DFT results

With DFT (PBE), we obtain for hexagonal manganese antimonide a ρ of 7.208 g cm⁻³, a mean NN distance of 2.749 Å, a unit-cell edge length a of 4.099 Å, a unit cell dimension c of 5.596 Å and an average Mn-site bond length (8 nearest neighbors) of 2.761 Å. Experimentally, it has a density of 6.9 g/cm³ (hexagonal, 298 K) and a = 4.12, c = 5.78 Å (NiAs type, composition may deviate from nominal).
With rev-vdW-DF2, we obtain for AgLaNCl (R3m) a ρ of 6.058 g cm⁻³, a mean NN distance of 2.604 Å, a unit-cell edge length a of 3.859 Å, a unit cell dimension c of 18.89 Å and an average La-site bond length (3 nearest neighbors) of 2.420 Å.
Calculations on NdAu2Ge2 (I4/mmm) with DFT (PBEsol) yield a ρ of 11.37 g cm⁻³, a mean NN distance of 2.674 Å, a unit-cell edge length a of 4.374 Å, a unit cell dimension c of 10.44 Å and an average Ge-site bond length (5 nearest neighbors) of 2.561 Å.
With DFT (PBE), we obtain for Sr2AlSbO6 (Fm-3m) (uniaxial strain ∥ [110]: +1.5%) a ρ of 5.697 g cm⁻³, a mean NN distance of 2.110 Å, a shortest bond length from O to its first coordination sphere of 1.916 Å, a maximum distance from O to its first-shell neighbors of 2.004 Å and a mean lateral strain ε_lat of -0.315 %.
Calculations on Ta3WSi8 (Immm) with DFT (PBE) yield a ρ of 9.100 g cm⁻³, a mean NN distance of 2.666 Å, a unit-cell edge length a of 4.625 Å, a unit cell dimension b of 8.115 Å, a unit cell dimension c of 9.251 Å and an average Ta-site bond length (10 nearest neighbors) of 2.689 Å.
Calculations on In3GaP4 (R3m) with DFT (PBE) yield a ρ of 4.459 g cm⁻³, a mean NN distance of 2.503 Å, a unit-cell edge length a of 4.135 Å, a unit cell dimension c of 40.59 Å and an average P-site bond length (4 nearest neighbors) of 2.535 Å.
Calculations on TiIn3O6 (R3) with DFT (PBEsol) yield a ρ of 6.645 g cm⁻³, a mean NN distance of 2.052 Å, a unit-cell edge length a of 5.448 Å, a unit cell dimension c of 14.24 Å and an average Ti-site bond length (6 nearest neighbors) of 2.024 Å.
With DFT (PBE), we obtain for MgHgB4C4 (P2/m) a ρ of 4.177 g cm⁻³, a mean NN distance of 1.761 Å, a unit-cell edge length a of 4.628 Å, a unit cell dimension b of 2.743 Å, a unit cell dimension c of 10.04 Å and a lattice parameter β (conventional cell) of 99.53 deg.
Calculations on Hf2VRu3Si3 (Amm2) with DFT (PBEsol) yield a ρ of 10.04 g cm⁻³, a mean NN distance of 2.497 Å, a unit-cell edge length a of 3.606 Å, a unit cell dimension b of 11.06 Å, a unit cell dimension c of 6.598 Å and an average Hf-site bond length (11 nearest neighbors) of 2.820 Å.
Calculations on LiC (P63/mmc) with DFT (PBEsol) yield a ρ of 1.435 g cm⁻³. Experiment gives LiC (orthorhombic, Immm) a density of 1.3 g/cm³.
With DFT (PBE), we obtain for In4AuAlAs5P (Cm) a ρ of 5.534 g cm⁻³, a mean NN distance of 2.558 Å, a unit-cell edge length a of 18.36 Å, a unit cell dimension b of 4.265 Å, a unit cell dimension c of 8.594 Å and a lattice parameter β (conventional cell) of 103.8 deg.
With DFT (r2SCAN), we obtain for AgTlSe2 (I-4m2) a ρ of 7.728 g cm⁻³, a mean NN distance of 2.746 Å, a unit-cell edge length a of 3.636 Å, a unit cell dimension c of 15.29 Å and an average Se-site bond length (2 nearest neighbors) of 2.577 Å.
Calculations on Pd3Cu3Sn2 (R3m) with DFT (PBE) yield a ρ of 9.932 g cm⁻³, a mean NN distance of 2.640 Å, a unit-cell edge length a of 4.441 Å, a unit cell dimension c of 21.95 Å and an average distance from the Pd site to its first coordination shell of 2.889 Å.
With DFT (PBE), we obtain for Fe3Co5 (Pmm2) a ρ of 8.463 g cm⁻³, a mean NN distance of 2.468 Å, a unit-cell edge length a of 2.503 Å, a unit cell dimension b of 7.258 Å, a unit cell dimension c of 4.992 Å and an average Co-site bond length (12 nearest neighbors) of 2.515 Å.
Calculations on Cd5S3Se2 (Cm) with DFT (PBEsol) yield a ρ of 5.212 g cm⁻³, a mean NN distance of 2.543 Å, a unit-cell edge length a of 13.90 Å, a unit cell dimension b of 4.190 Å, a unit cell dimension c of 10.26 Å and a lattice parameter β (conventional cell) of 119.6 deg.
Calculations on cubic barium titanate (Pm-3m) with DFT (PBEsol) yield a ρ of 6.176 g cm⁻³, a mean NN distance of 2.151 Å, a unit-cell edge length a of 3.973 Å and an average Ti-site bond length (6 nearest neighbors) of 1.986 Å. Experimentally, it has a density of 6.02 g/cm³ (cubic) and a = 4.009 Å (cubic, above 120 C).
Calculations on Cu3GeO4 (Cm) with rev-vdW-DF2 yield a ρ of 6.045 g cm⁻³, a mean NN distance of 1.935 Å, a unit-cell edge length a of 5.424 Å, a unit cell dimension b of 3.906 Å, a unit cell dimension c of 8.904 Å and a lattice parameter β (conventional cell) of 107.6 deg.
Calculations on Pb5S3Te2 (I-4m2) with DFT (PBE) yield a ρ of 5.607 g cm⁻³, a mean NN distance of 2.964 Å, a unit-cell edge length a of 4.924 Å, a unit cell dimension c of 33.90 Å and an average Pb-site bond length (4 nearest neighbors) of 2.995 Å.
With DFT (PBEsol), we obtain for Sc2GaYN4 (Imm2) a ρ of 5.380 g cm⁻³, a mean NN distance of 2.136 Å, a unit-cell edge length a of 4.576 Å, a unit cell dimension b of 4.604 Å, a unit cell dimension c of 17.85 Å and an average Y-site bond length (6 nearest neighbors) of 2.321 Å.
Calculations on CaTiO2S (P4/mmm) with DFT (PBE) yield a ρ of 3.361 g cm⁻³, a mean NN distance of 2.213 Å, a unit-cell edge length a of 3.890 Å, a unit cell dimension c of 4.964 Å and an average S-site bond length (6 nearest neighbors) of 2.661 Å.
With DFT (PBE), we obtain for RuNi2 (Fm-3m) a ρ of 8.145 g cm⁻³, a mean NN distance of 2.436 Å, a unit-cell edge length a of 5.627 Å and an average Ni-site bond length (4 nearest neighbors) of 2.436 Å.
Calculations on Li6CuGa (P-6m2) with DFT (r2SCAN) yield a ρ of 2.339 g cm⁻³.
Calculations on normal spinel Mg2SnO4 (Fd-3m) with DFT (PBEsol) yield a ρ of 4.865 g cm⁻³, a mean NN distance of 2.006 Å, a unit-cell edge length a of 8.580 Å and an average Sn-site bond length (4 nearest neighbors) of 1.976 Å. Experimentally, Mg2SnO4 (Fd-3m) has a density of 4.864 g/cm³ (spinel, X-ray density) and a = 8.6 Å (H1_1 (spinel type), diffraction).
Calculations on Zr4S2SeTe5 (Pm) with rev-vdW-DF2 yield a ρ of 5.646 g cm⁻³, a mean NN distance of 2.722 Å, a unit-cell edge length a of 6.541 Å, a unit cell dimension b of 3.795 Å, a unit cell dimension c of 13.58 Å and a lattice parameter β (conventional cell) of 90.32 deg.
Calculations on Mn3AlC (Pm-3m) (collinear AFM, moments changing sign from one (111) plane to the next) with DFT (PBEsol) yield a ρ of 6.333 g cm⁻³ and a mean NN distance of 2.034 Å.
With DFT (PBE), we obtain for aluminum antimonide (uniaxial strain ∥ [110]: +1.6%) a ρ of 4.076 g cm⁻³, a mean NN distance of 2.694 Å, a shortest bond length from Sb to its first coordination sphere of 2.694 Å, a maximum distance from Sb to its first-shell neighbors of 2.707 Å and a mean lateral strain ε_lat of -0.393 %. As measured, unstrained AlSb (cubic, F-43m) has a density of 4.26 g/cm³ (298 K).
With DFT (PBE), we obtain for orthorhombic zinc germanium nitride (Pna21) a ρ of 5.853 g cm⁻³, a mean NN distance of 1.924 Å, a unit-cell edge length a of 5.518 Å, a unit cell dimension b of 6.500 Å, a unit cell dimension c of 5.254 Å and an average Ge-site bond length (4 nearest neighbors) of 1.890 Å. Experimentally, ZnGeN2 (Pna21) has a = 6.44, b = 5.467, c = 5.191 Å (ordered orthorhombic, wurtzite-derived, Pna21 setting, x-ray diffraction, on the paper's own axes).
Calculations on In4PN3 (P-43m) with DFT (PBE) yield a ρ of 6.007 g cm⁻³, a mean NN distance of 2.262 Å, a unit-cell edge length a of 5.279 Å and an average N-site bond length (4 nearest neighbors) of 2.234 Å.
With DFT (PBE), we obtain for Zn2SSe (R3m) a ρ of 4.592 g cm⁻³, a mean NN distance of 2.390 Å, a unit-cell edge length a of 3.953 Å, a unit cell dimension c of 19.39 Å and an average Zn-site bond length (4 nearest neighbors) of 2.422 Å.
Calculations on Sc3RhC4 (Immm) with DFT (PBEsol) yield a ρ of 5.234 g cm⁻³, a mean NN distance of 1.872 Å, a unit-cell edge length a of 3.356 Å, a unit cell dimension b of 4.456 Å, a unit cell dimension c of 12.13 Å and an average Rh-site bond length (4 nearest neighbors) of 2.166 Å. As measured, it has a = 3.368, b = 4.476, c = 12.26 Å (diffraction, on the paper's own axes).
Calculations on B6N5Sb (P-62m) with rev-vdW-DF2 yield a ρ of 3.249 g cm⁻³, a mean NN distance of 1.543 Å, a unit-cell edge length a of 4.739 Å and an average Sb-site bond length (3 nearest neighbors) of 1.958 Å.
Calculations on SbBP2 (P3m1) with DFT (PBE) yield a ρ of 4.001 g cm⁻³, a mean NN distance of 2.168 Å, a unit-cell edge length a of 3.437 Å, a unit cell dimension c of 7.891 Å and an average Sb-site bond length (4 nearest neighbors) of 2.761 Å.